Task: estimate the DFT-PBEsol result for LiRh (space group P-6m2).
Answer: computed band-gap energy 0.00 eV
In experiments on LiRh (P-6m2), the band gap is 0 eV (a metal, no gap).

Q: What does SevenNet-l3i5 (machine-learned potential) give for Ag8S3O (space group F-43m)?
A: The volume is 25.0 Å³/atom.

Task: estimate the RPBE result for ordered TiAl0.5Ga0.5O3 (space group R3).
Answer: density of electronic states g(E) within roughly 0.4 eV on either side of the Fermi level 0.504 states/eV per atom, spin polarisation in the vicinity of the Fermi level 97.84 % and maximum local spin moment 0.884 μ_B

Q: What does vdW-DF-C09 give for the (100) face of ScInO3 (space group C2/m) (17.5 Å film)?
A: The IP is 6.09 eV.

Q: What does WC give for a neutral Ni_{Si} center (10-fold site) in NiCoSi4 (space group R-3m) (24-atom cell, from the pure elements) (remark: doubtful: it includes the strain energy of another functional's geometry)?
A: The defect formation energy is 1.14 eV.

Q: What does DFT-PBE give for the (001) surface of LaNbO4 (space group I41/a) (5.9 Å film)?
A: The surface energy σ is 0.59 J/m^2.

Task: estimate the DFT-r2SCAN result for TaNbO5 (space group Pmc21).
Answer: density ρ 4.869 g/cm^3, average nearest-neighbor distance ⟨dNN⟩ 1.855 Å, a-axis lattice constant 3.557 Å, c-axis lattice parameter 12.16 Å, average distance from Ta to its 5 nearest neighbors 1.928 Å and average distance from Nb to its 5 nearest neighbors 1.926 Å

Q: What does DFT-r2SCAN give for the (100) surface of AlSc4N5 (space group I4/m) (6.9 Å film)?
A: The surface energy σ is 1.70 J/m^2.

Q: What does MACE-MPA-0 (machine-learned potential) give for the (110) face of Zn3Eu (space group Fm-3m) (4.7 Å film)?
A: The surface energy σ is 0.58 J/m^2.

Task: estimate the DFT-PBE result for the (001) face of WSBr (space group F-43m) (5.0 Å film).
Answer: computed lowest direct bandgap 0.254 eV

Task: estimate the r2SCAN+rVV10 result for an isolated sheet of diarsenic tritelluride (space group C2/m) (3 layers).
Answer: electron affinity 4.30 eV

Task: estimate the vdW-DF-cx result for a sheet of GeBi2Te4 (space group R-3m) (2 layers).
Answer: electron affinity 4.24 eV

Q: What does DFT-PBEsol give for a neutral V_{Se} center (site 3 of 5) in Hg3Cd3Se5Te (space group P3m1) (36-atom cell)?
A: The computed gap between the highest occupied and lowest unoccupied levels is 0.000 eV.

Task: estimate the DFT-PBE result for Cd substituting for Au in Au (space group Im-3m) (1 in 32).
Answer: a-axis lattice constant 3.308 Å, mean dopant–neighbour distance over the 8 closest atoms 2.884 Å and relative change in volume per atom 0.459 %

Task: estimate the DFT-PBEsol result for the (10-10) surface of wurtzite ZnO (space group P63mc) (11.2 Å film).
Answer: electron affinity 4.98 eV
In the lab, it shows an electron affinity of 4.6 eV (single crystal, (10-10) face, sputtered and annealed, extrapolated to time zero after annealing, ARUPS).

Task: estimate the PBE+D3(BJ) result for PbTiCl6 (space group R3).
Answer: a-axis lattice constant 6.779 Å, c-axis lattice parameter 16.41 Å, density ρ 3.570 g/cm^3, average nearest-neighbor distance ⟨dNN⟩ 2.416 Å and average spacing between neighboring layers 5.469 Å

Task: estimate the PBE+D3(BJ) result for an isolated sheet of Ge2P2Te (space group P-3m1) (1 layer).
Answer: density of electronic states g(E) within roughly 0.2 eV on either side of the Fermi level 0.388 states/eV per atom

Task: estimate the GFN1-xTB (tight binding) result for a neutral V_{W} center in bcc wolfram (32-atom cell, from the pure elements).
Answer: defect formation energy 1.00 eV
As measured, W (Im-3m) has a vacancy formation energy of 4 eV (positron annihilation).

Task: estimate the DFT-HSE06 result for a S_{I} center in a sheet of TlLuPI (25% S) (remark: doubtful).
Answer: work function 5.67 eV

Task: estimate the DFT-PBEsol result for Ge substituting for Si in Heusler MnCo2Si (space group Fm-3m) (1 in 8).
Answer: density of electronic states g(E) within roughly 0.4 eV on either side of the Fermi level 0.389 states/eV per atom, total spin moment ms of the cell 40 μ_B and maximum local spin moment 2.960 μ_B

Q: What does DFT-PBEsol give for Sn substituting for Si (site 1 of 4) in TiTaSi4 (space group C2) (1 in 20)?
A: The a-axis lattice constant is 3.547 Å, the length of lattice vector b is 13.71 Å, the c-axis lattice parameter is 3.603 Å, the mean dopant–neighbour distance over the 6 closest atoms is 2.656 Å and the relative change in volume per atom is 2.359 %.

Q: What does DFT-PBE give for Se substituting for N (site 1 of 4) in alpha-Si3N4 (space group P31c) (1 in 16)?
A: The a-axis lattice constant is 8.036 Å, the c-axis lattice parameter is 5.714 Å, the mean dopant–neighbour distance over the 3 closest atoms is 2.286 Å and the relative change in volume per atom is 5.255 %.

Q: What does HSE06@PBE give for TaK3Sb2O9 (space group P-3m1)?
A: The computed maximum gap around the Fermi energy is 3.317 eV and the computed gap between the highest occupied and lowest unoccupied levels is 3.317 eV.

Task: estimate the MACE-MPA-0 (machine-learned potential) result for Sn2Cu3Mn3 (space group Amm2).
Answer: formation enthalpy 0.08 eV atom⁻¹